Computed values

Ge2Si7C (space group R3m, No. 160)
functional: PET-OMat-S (machine-learned potential)
formation energy from the elements: 0.21 eV/atom

FeCd2Ag (space group P4/mmm, No. 123), +1% (001) biaxial strain
functional: r2SCAN
remark: doubtful: the differences between the cells may be largely numerical noise or rounding; without LO-TO splitting
top zone-centre optical mode: 189 cm^-1

ordered Mg0.25Zn0.75Te (space group P-4m2, No. 115)
functional: r2SCAN
density ρ: 5.086 g/cm^3
mean distance to the closest neighbouring atom: 2.672 Å
lattice parameter a: 4.375 Å
lattice parameter c: 12.47 Å
mean distance between the tellurium site and the 4 closest atoms: 2.687 Å

ZrWSi (space group Pnma, No. 62)
functional: PBEsol
minimum optical phonon frequency ω_min at the Γ point (imaginary modes negative): 113.4 cm^-1

MgTiCuPt (space group F-43m, No. 216)
functional: OFR2
atomic volume: 14.8 A^3/atom

cubic perovskite SrFeO3, +1.5% (110) biaxial strain
functional: r2SCAN
minimum optical phonon frequency ω_min at the Γ point (imaginary modes negative): 149.8 cm^-1

α-NaFeO2
functional: HSE06
remark: not the ground state
atomic volume: 10.6 A^3/atom
experiment: NaFeO2 (Pna21): volume = 13.60 Å³/atom (diffraction)

LuRu3B2 (space group P6/mmm, No. 191)
functional: r2SCAN+SOC
formation energy from the elements: -0.51 eV/atom

CdNS3 (space group R-3, No. 148)
functional: r2SCAN+D3(BJ)
formation energy from the elements: 0.06 eV/atom

Cd4SbAsBr2 (space group I-4, No. 82)
functional: LDA
remark: doubtful: it includes the strain energy of another functional's geometry
formation energy from the elements: -0.33 eV/atom

TiSeHI (space group Cm)
functional: rVV10
calculated E_gap: 0.76 eV

Zn3PI3 (space group Pm, No. 6), -2.4% axial strain in the [100] direction
functional: PBEsol
strain energy per atom: 3.269 meV/atom
axial stress under uniaxial loading (tensile positive): -1.524 GPa